At the optB88-vdW level, LaIrPb2 (space group Cmcm) shows a computed VBM–CBM gap of 0.00 eV.

According to MS-PBEl, Au2Ge3 (space group P63/mmc) has a computed VBM–CBM gap of 0.00 eV.

At the optB88-vdW level, C<sub>10</sub>H<sub>14</sub>O<sub>4</sub>Pt (space group P-1, #2) (at 2 GPa) shows a computed VBM–CBM gap of 2.21 eV.

At the GW (G0W0 from r²SCAN) level, InGaSSe (space group R3m, #160) shows a computed VBM–CBM gap of 1.79 eV.

According to HSE06 hybrid DFT, CoAgSb<sub>6</sub> (space group R-3, #148) has a computed VBM–CBM gap of 0.00 eV.

At the optB88-vdW level, C<sub>6</sub>H<sub>4</sub>BrNO (space group P2<sub>1</sub>, #4) shows a computed VBM–CBM gap of 0.67 eV.

When unstrained TaTe2 (C2/m) is measured, the band gap is 0 eV (metallic, no gap). At the rev-vdW-DF2 level, 1T'-TaTe<sub>2</sub> (space group C2/m, #12) (+3% biaxial strain in the (100) plane) shows a computed VBM–CBM gap of 0.00 eV.

According to HSE06 hybrid DFT, K4CdCl6 (space group R-3c) (-1.5% biaxial strain in the (0001) plane) has a computed VBM–CBM gap of 5.44 eV.

Experiment gives unstrained SiO2 (amorphous, fused silica) a band gap of 9.0 eV (298 K). According to GW (G0W0 from r²SCAN), coesite (SiO<sub>2</sub>) (space group C2/c, #15) (+2% biaxial strain in the (100) plane, other dimensions held) has a computed VBM–CBM gap of 8.77 eV.

According to HSE06 hybrid DFT, Mg<sub>3</sub>Nb<sub>6</sub>O<sub>11</sub> (space group P-3m1, #164) (-2.25% biaxial strain in the (0001) plane) has a computed VBM–CBM gap of 1.18 eV.

According to rVV10, TiSHBr (space group R3m, #160) has a computed VBM–CBM gap of 0.98 eV.

According to HSE06 hybrid DFT, BaLuAgS<sub>3</sub> (space group Cmcm, #63) (+0.5% biaxial strain in the (001) plane) has a computed VBM–CBM gap of 2.55 eV.

According to PBEsol+DMFT, PdO<sub>2</sub>F (space group C222<sub>1</sub>, #20) (-3% biaxial strain in the (010) plane) has a computed VBM–CBM gap of 0.00 eV.

According to r2SCAN meta-GGA, In<sub>3</sub>GaAl<sub>2</sub>As<sub>6</sub> (space group C222, #21) has a computed VBM–CBM gap of 0.90 eV.

According to r2SCAN meta-GGA, Pb3SeTe2 (space group I4/mmm) (at 3 GPa) has a computed VBM–CBM gap of 0.57 eV.

At the HSE12s level, Ti<sub>2</sub>PSb (space group P6<sub>3</sub>/mmc, #194) (+2% uniaxial strain along [11-20]) shows a computed VBM–CBM gap of 0.00 eV.